Computed values

AlZr4N3 in P63/mmc; r2SCAN; r2SCAN electron-phonon resistivity at 300 K in the lowest-resistivity direction: 57.93 μΩ-cm
Ho3Ni6Al2 in Im-3m; r2SCAN; r2SCAN electron-phonon resistivity at 300 K in the lowest-resistivity direction: 60.60 μΩ-cm
GaHf4N3 in P63/mmc; r2SCAN; r2SCAN electron-phonon resistivity at 300 K in the lowest-resistivity direction: 34.43 μΩ-cm
Sr3In11 in Immm; r2SCAN; r2SCAN electron-phonon resistivity at 300 K in the lowest-resistivity direction: 34.80 μΩ-cm
TiV2C3 in C2/m; r2SCAN; r2SCAN electron-phonon resistivity at 300 K in the lowest-resistivity direction: 32.83 μΩ-cm
ScZr2Bi in Cmcm; r2SCAN; r2SCAN electron-phonon resistivity at 300 K in the lowest-resistivity direction: 64.85 μΩ-cm; maximum-to-minimum directional resistivity ratio from the r²SCAN functional: 1.85; r2SCAN electron-phonon resistivity at 77 K in the Ziman approximation: 13.67 μΩ-cm; phonon-limited temperature coefficient of resistivity α (r2SCAN, 300 K): 0.356 % per K; Drude momentum relaxation time at T = 300 K calculated with r²SCAN: 8.8 fs; unscreened plasma frequency ωp from the r²SCAN functional: 2.62 eV
NiPt3Si4 in Pm; r2SCAN; r2SCAN electron-phonon resistivity at 300 K in the lowest-resistivity direction: 18.49 μΩ-cm
NiPd2Te2 in Ibam; r2SCAN; r2SCAN electron-phonon resistivity at 300 K in the lowest-resistivity direction: 33.67 μΩ-cm; maximum-to-minimum directional resistivity ratio from the r²SCAN functional: 1.23; r2SCAN electron-phonon resistivity at 77 K in the Ziman approximation: 7.74 μΩ-cm; phonon-limited temperature coefficient of resistivity α (r2SCAN, 300 K): 0.346 % per K; electron momentum relaxation time at 300 K (Drude model): 9.82 fs; unscreened plasma frequency ωp from the r²SCAN functional: 3.63 eV
Ba6Pd2Ag in P-31m; r2SCAN; r2SCAN electron-phonon resistivity at 300 K in the lowest-resistivity direction: 43.94 μΩ-cm; maximum-to-minimum directional resistivity ratio from the r²SCAN functional: 1.10; r2SCAN electron-phonon resistivity at 77 K in the Ziman approximation: 11.08 μΩ-cm; phonon-limited temperature coefficient of resistivity α (r2SCAN, 300 K): 0.337 % per K; Drude momentum relaxation time at T = 300 K calculated with r²SCAN: 21.7 fs; unscreened plasma frequency ωp from the r²SCAN functional: 2.19 eV
rock-salt zirconium nitride in Fm-3m; r2SCAN; r2SCAN electron-phonon resistivity at 300 K in the lowest-resistivity direction: 14.45 μΩ-cm; maximum-to-minimum directional resistivity ratio from the r²SCAN functional: 1.00; r2SCAN electron-phonon resistivity at 77 K in the Ziman approximation: 1.39 μΩ-cm; phonon-limited temperature coefficient of resistivity α (r2SCAN, 300 K): 0.421 % per K; Drude momentum relaxation time at T = 300 K calculated with r²SCAN: 4.3 fs; unscreened plasma frequency ωp from the r²SCAN functional: 8.90 eV [experimental value: ZrN (Fm-3m): plasma energy 8.07 eV (film, 295 K, Drude-Lorentz fit to published optical spectra)]
ZrTa2C3 in P-3m1; r2SCAN; r2SCAN electron-phonon resistivity at 300 K in the lowest-resistivity direction: 19.23 μΩ-cm; maximum-to-minimum directional resistivity ratio from the r²SCAN functional: 1.07; r2SCAN electron-phonon resistivity at 77 K in the Ziman approximation: 2.65 μΩ-cm; phonon-limited temperature coefficient of resistivity α (r2SCAN, 300 K): 0.423 % per K; Drude momentum relaxation time at T = 300 K calculated with r²SCAN: 6.0 fs; unscreened plasma frequency ωp from the r²SCAN functional: 6.37 eV
Sc6AsS3 in P21/m; r2SCAN; r2SCAN electron-phonon resistivity at 300 K in the lowest-resistivity direction: 126.23 μΩ-cm
Ti2AlC MAX phase; r2SCAN; r2SCAN electron-phonon resistivity at 300 K in the lowest-resistivity direction: 8.37 μΩ-cm
Ti2V2C3 in C2/m; r2SCAN; r2SCAN electron-phonon resistivity at 300 K in the lowest-resistivity direction: 13.84 μΩ-cm
Zr5TiN6 in C2/m; r2SCAN; r2SCAN electron-phonon resistivity at 300 K in the lowest-resistivity direction: 19.00 μΩ-cm
Zr6Co2N in P21/c; r2SCAN; r2SCAN electron-phonon resistivity at 300 K in the lowest-resistivity direction: 174.42 μΩ-cm
CaRuB in P4/nmm; r2SCAN; r2SCAN electron-phonon resistivity at 300 K in the lowest-resistivity direction: 15.07 μΩ-cm; maximum-to-minimum directional resistivity ratio from the r²SCAN functional: 3.77; r2SCAN electron-phonon resistivity at 77 K in the Ziman approximation: 2.48 μΩ-cm; phonon-limited temperature coefficient of resistivity α (r2SCAN, 300 K): 0.401 % per K; Drude momentum relaxation time at T = 300 K calculated with r²SCAN: 16.9 fs; unscreened plasma frequency ωp from the r²SCAN functional: 3.81 eV
Pd3Te4 in C2/m; r2SCAN; r2SCAN electron-phonon resistivity at 300 K in the lowest-resistivity direction: 28.70 μΩ-cm
η-Hf3N2; r2SCAN; r2SCAN electron-phonon resistivity at 300 K in the lowest-resistivity direction: 20.52 μΩ-cm
DyPd8P2 in C2/m; r2SCAN; r2SCAN electron-phonon resistivity at 300 K in the lowest-resistivity direction: 24.80 μΩ-cm
Y3Ge5 in Fdd2; r2SCAN; r2SCAN electron-phonon resistivity at 300 K in the lowest-resistivity direction: 67.49 μΩ-cm; maximum-to-minimum directional resistivity ratio from the r²SCAN functional: 4.22; r2SCAN electron-phonon resistivity at 77 K in the Ziman approximation: 23.47 μΩ-cm; phonon-limited temperature coefficient of resistivity α (r2SCAN, 300 K): 0.351 % per K; Drude momentum relaxation time at T = 300 K calculated with r²SCAN: 5.7 fs; unscreened plasma frequency ωp from the r²SCAN functional: 2.65 eV
Sm2NiP2 in P63/mmc; r2SCAN; r2SCAN electron-phonon resistivity at 300 K in the lowest-resistivity direction: 31.14 μΩ-cm
Ir4Cu in R-3m; r2SCAN; r2SCAN electron-phonon resistivity at 300 K in the lowest-resistivity direction: 7.22 μΩ-cm; maximum-to-minimum directional resistivity ratio from the r²SCAN functional: 1.28; r2SCAN electron-phonon resistivity at 77 K in the Ziman approximation: 1.17 μΩ-cm; phonon-limited temperature coefficient of resistivity α (r2SCAN, 300 K): 0.361 % per K; Drude momentum relaxation time at T = 300 K calculated with r²SCAN: 10.3 fs; unscreened plasma frequency ωp from the r²SCAN functional: 7.79 eV
Zr3IrN in Cmcm; r2SCAN; r2SCAN electron-phonon resistivity at 300 K in the lowest-resistivity direction: 29.89 μΩ-cm